- TaMoS2Se2 (space group P-6m2), under -3% of biaxial strain in the (0001) plane (on the ordered crystal's own axes): DFT-LDA (remark: doubtful) electronic DOS in a window of about ±0.4 eV centered on the Fermi energy 0.436 states/eV per atom
- SnSi5C6 (space group P3m1), neutral Li interstitial, 48-atom cell: GGA-PBEsol maximum host-atom displacement Δr_max 0.098 Å
- LuSc5Ta2O14 (space group C2): GGA-PBE (remark: doubtful: it includes the strain energy of another functional's geometry) formation energy referenced to the C2221 phases of Lu₃TaO₇ and Sc₃TaO₇ -12.41 meV/atom
- NbWB2 (space group Amm2), (010) surface, 9.6 Å film: DFT-LDA mean nearest-neighbor separation 2.057 Å, extent of the slab's atomic coordinates along the surface normal 7.956 Å, shortest interatomic distance d_min 1.763 Å
- monoclinic Ge₃Si₇ (space group #8), neutral missing Si atom (site 7 of 7), supercell size: 30 atoms: GGA-PBEsol mean radial shift ⟨Δr⟩ of the defect's first neighbours (negative if inward) -0.387 Å, maximum host-atom displacement Δr_max 0.519 Å
- NiSi (space group Pmmn), (010) surface, 9.9 Å film: PW91 calculated electronic band gap 0.00 eV [lab value: bulk NiSi (Pnma): band gap = 0 eV (a metal, no gap)]
- B2 CoFe (space group Pm-3m), (110) surface, 6.0 Å film: GGA-PBE mean nearest-neighbor separation 2.434 Å, extent of the slab's atomic coordinates along the surface normal 4.057 Å, shortest interatomic distance d_min 2.397 Å
- monoclinic Bi₂Sb₂SeTe₅ (space group #12), two-dimensional crystal, number of layers: 3: DFT-LDA calculated minimum direct band gap 0.343 eV
- monoclinic HfS₄Zr (space group #12), two-dimensional crystal, number of layers: 2: PBE+D3(BJ) harmonic average of the effective mass of holes over crystal directions 0.263 m_e
- tetragonal Fe (space group #139), neutral interstitial C atom, 32-atom supercell, referenced to the pure elements: PET-OMat-S (machine-learned potential) (remark: doubtful) defect formation enthalpy ΔH_f 0.56 eV
- tetragonal O₂Ru (space group #136): optB88-vdW electronic DOS in a window of about ±0.4 eV centered on the Fermi energy 0.637 states/eV per atom
- antifluorite Li₂S(110) surface (space group #225), 4.0 Å thin film: LDA (VWN) calculated electronic band gap 3.39 eV
- monoclinic In₄S₃Te₃ (space group #8): PBE+D3(BJ) avg. interlayer spacing 9.484 Å
- hexagonal AlC₂CdZr₄ (space group #187), Zn substitutional on Al, -0.75% biaxial strain in the (0001) plane, 1/4 doping: GGA-PBE electronic DOS in a window of about ±0.4 eV centered on the Fermi energy 0.591 states/eV per atom
- rhombohedral CrMnTe₂(112̄0) surface (space group #160), 6.6 Å thin film: GGA-PBE electronic DOS in a window of about ±0.2 eV centered on the Fermi energy 0.474 states/eV per atom, spin polarisation near the Fermi level 98.06 %, maximum site-projected spin moment 4.016 μ_B
- SrCdF4 (space group P4/mmm): GGA-PBEsol (remark: doubtful) harmonic average of the effective mass of holes over crystal directions 1.935 m_e